First-principles data

AM05 predicts that NiSi2 [Fm-3m] has a density of states within about 0.2 eV of the Fermi energy of 0.296 states/eV per atom and a ⟨vF⟩ of 6.508 10⁵ m/s.

PBEsol predicts that B2 rhodium aluminide [Pm-3m, No. 221] has a density of states within about 0.2 eV of the Fermi energy of 0.266 states/eV per atom, a ⟨vF⟩ of 5.735 10⁵ m/s, an isotropic shear modulus μ (Hill approximation) of 100.3 GPa, an aggregate Young's modulus Y (VRH) of 260.2 GPa, an elastic stiffness constant C11 of 315.4 GPa and an elastic stiffness constant C12 of 162.3 GPa.

PBE gives TaNiAl2 [I-4m2, No. 119] (uniaxial strain ε = -3% along [001]) a density of states within about 0.2 eV of the Fermi energy of 0.772 states/eV per atom, a ⟨vF⟩ of 3.149 10⁵ m/s, an E(ε) − E(0) of 5.816 meV per atom and a σ_uniaxial (tensile > 0) of -3.794 GPa.

GFN1-xTB (tight binding) predicts that SnSi7 [P3m1, No. 156] (at the lattice parameters of GeSi7) has a density of states within about 0.2 eV of the Fermi energy of 0.094 states/eV per atom.

LDA predicts that Cu2PdH2 [I4/mmm] has a density of states within about 0.2 eV of the Fermi energy of 0.233 states/eV per atom.

PBE gives delafossite PdCoO2 (remark: doubtful) a density of states within about 0.2 eV of the Fermi energy of 0.191 states/eV per atom and a ⟨vF⟩ of 4.440 10⁵ m/s.

PBEsol gives NbMoAl6 [P-6m2, No. 187] a density of states within about 0.2 eV of the Fermi energy of 0.644 states/eV per atom.

PBEsol predicts that Ag3In3N2Bi2 [P4mm, No. 99] has a density of states within about 0.2 eV of the Fermi energy of 0.399 states/eV per atom.

r2SCAN gives L12 Fe3Ga a density of states within about 0.2 eV of the Fermi energy of 0.361 states/eV per atom, a ⟨vF⟩ of 3.612 10⁵ m/s, a spin polarisation in the vicinity of the Fermi level of -49.39 % and a largest on-site spin moment of 2.547 μB. When Fe3Ga (Fm-3m) is measured, the ordered moment is 2.5 μB (for Fe).

r2SCAN+rVV10 gives Ti2V2Si3Ge [Pm, No. 6] a density of states within about 0.2 eV of the Fermi energy of 0.637 states/eV per atom.

PW91 gives silicon [Pm-3m, No. 221] a density of states within about 0.2 eV of the Fermi energy of 0.434 states/eV per atom and a ⟨vF⟩ of 13.03 10⁵ m/s.

PBEsol gives Li2RhIn [F-43m, No. 216] a density of states within about 0.2 eV of the Fermi energy of 0.354 states/eV per atom, a ⟨vF⟩ of 7.599 10⁵ m/s, a direction-averaged Drude plasma frequency of 6.117 eV and a bulk resistivity × MFP, directional mean of 10.56 10⁻¹⁶ Ω m².

PBE predicts that a nanosheet of titanium(III) oxychloride (at the lattice parameters of VOCl) has a density of states within about 0.2 eV of the Fermi energy of 0.460 states/eV per atom.

r2SCAN predicts that hafnium nitride [P63/mmc, No. 194] has a density of states within about 0.2 eV of the Fermi energy of 0.243 states/eV per atom.

WC gives ZrWTe8 [P422, No. 89] a density of states within about 0.2 eV of the Fermi energy of 0.290 states/eV per atom.

PBE gives AgCu2Sn [F-43m, No. 216] a density of states within about 0.2 eV of the Fermi energy of 0.222 states/eV per atom and a ⟨vF⟩ of 11.98 10⁵ m/s.

PBEsol+D3(BJ) predicts that Ag2Cu3Se4 [P-43m] (remark: doubtful) has a density of states within about 0.2 eV of the Fermi energy of 0.728 states/eV per atom.

WC gives V4GeSn3 [Cm, No. 8] a density of states within about 0.2 eV of the Fermi energy of 0.926 states/eV per atom.

MS2 predicts that TaTiSi [F-43m, No. 216] has a density of states within about 0.2 eV of the Fermi energy of 0.912 states/eV per atom, a ⟨vF⟩ of 3.796 10⁵ m/s, a spin polarisation in the vicinity of the Fermi level of -36.57 % and a largest on-site spin moment of 1.038 μB.

PBEsol gives NiFe [R-3m] (+2% uniaxial strain along [11-20], other dimensions held) a density of states within about 0.2 eV of the Fermi energy of 0.905 states/eV per atom, a ⟨vF⟩ of 3.416 10⁵ m/s, a spin polarisation in the vicinity of the Fermi level of -53.98 %, a largest on-site spin moment of 2.439 μB and a σ_uniaxial (tensile > 0) of 5.980 GPa. When unstrained Fe0.5Ni0.5 (alloy, Fm-3m) is measured, the ordered moment is 2.54 μB (single crystal, for Fe, 300 K, disordered, neutron scattering).

SCAN gives Zr3Fe4Sb2 [P-62m, No. 189] (remark: doubtful: the average over energy may be far from the value at the Fermi level itself, and can even change the other way) a density of states within about 0.2 eV of the Fermi energy of 0.760 states/eV per atom.

PBEsol gives YPdAl [P-62m, No. 189] (at the lattice parameters of YCuAl) a density of states within about 0.2 eV of the Fermi energy of 0.690 states/eV per atom.

LDA gives CoAl [R-3m] (+0.5% biaxial strain in the (0001) plane) a density of states within about 0.2 eV of the Fermi energy of 0.918 states/eV per atom, a ⟨vF⟩ of 2.553 10⁵ m/s, a spin polarisation in the vicinity of the Fermi level of -39.38 % and a largest on-site spin moment of 1.253 μB.

WC predicts that MgPb [P63/mmc, No. 194] has a density of states within about 0.2 eV of the Fermi energy of 0.502 states/eV per atom and a ⟨vF⟩ of 8.283 10⁵ m/s.